First-principles data

W2V2S7Se (Pm) / PBE+D3(BJ) / N(E) within ~0.4 eV of E_F 0.449 states/eV per atom
Nb2AsP (Pc, No. 7), uniaxially strained by -1.5% along [100] / r2SCAN / elastic strain energy 4.462 meV atom⁻¹ / uniaxial stress (tension positive) -5.599 GPa
NbMoCN (C2), -3% biaxial strain in the (001) plane / PBEsol / average volume per atom 10.0 Å^3/atom
Pb4MgSe3Te2 (R3m, No. 160) / PBE / lowest q = 0 optical phonon frequency ν_opt (minus sign if imaginary) 29.71 1/cm
Sr2TaTiO6 (Fm-3m) / PBEsol / cell length a 7.927 Å / calculated density 6.668 g/cm^3 / mean nearest-neighbour (NN) spacing 2.141 Å
Cs3CoF6 (Fm-3m, No. 225) / SevenNet-0 (machine-learned potential) (remark: not the ground state; without LO-TO splitting) / highest phonon wavenumber at q = 0 (without LO–TO splitting) 350 1/cm
alpha-lithium metaaluminate (R-3m, No. 166), uniaxially strained by +1.6% along [1-100] / SCAN / calculated E_g^dir 6.905 eV
Heusler MnNi2Sb (Fm-3m, No. 225) / rSCAN / average volume per atom 13.6 Å^3/atom; vs expt.: volume 13.50 Å³/atom (diffraction)
LaScO3 (P3m1) / PBE / calculated bandgap 3.57 eV; vs expt.: LaScO3 (Pnma): band gap 6.0 eV (onset of optical conductivity)
ReSTe, freestanding sheet / PBEsol / N(E) within ~0.2 eV of E_F 0.785 states/eV per atom / average two-dimensional elastic modulus E_2D 97.54 N/m
Ga4TeSe3 (P3m1) / LDA (remark: doubtful: the gap is so narrow that the bands may be inverted) / reciprocal of the direction-averaged inverse hole effective mass 0.095 m0
CuZnSn4O10 (Amm2, No. 38) / PBEsol / E_form -1.49 eV atom⁻¹